Simulation summary

BiSbSeTe2 [No. 1] (+4.5% shear deformation between [100] and [001]) was studied in PBE+D3(BJ) (remark: doubtful: it relaxed to a cell whose proportions differ from the given one's by over 8%), where its calculated smallest direct gap equals 0.167 eV.
Within BLYP, monoclinic ZrO2 [No. 14] ((001) in-plane biaxial strain of +2%) is found to have a calculated energy band gap of 3.64 eV. In experiments on unstrained ZrO2 (P21/c), the band gap is 5.5 eV.
CrB2 [No. 194] was studied in r2SCAN+rVV10, where its average volume per atom equals 7.7 Å^3/atom. In experiments on CrB2 (P6/mmm), the volume is 7.82 Å³/atom (diffraction).
Within GGA-PBE, Fe6GeSi [P4/mmm] (-1% biaxial strain in the (001) plane) is found to have an a-axis lattice constant of 3.581 angstrom, a lattice parameter c of 7.321 angstrom, a density of 7.707 g/cc, a nearest-neighbor distance averaged over all atoms of 2.532 angstrom, a shortest center-to-vertex distance in the Fe coordination polyhedron of 2.532 angstrom and a distance from Fe to its farthest first-shell neighbor of 2.585 angstrom.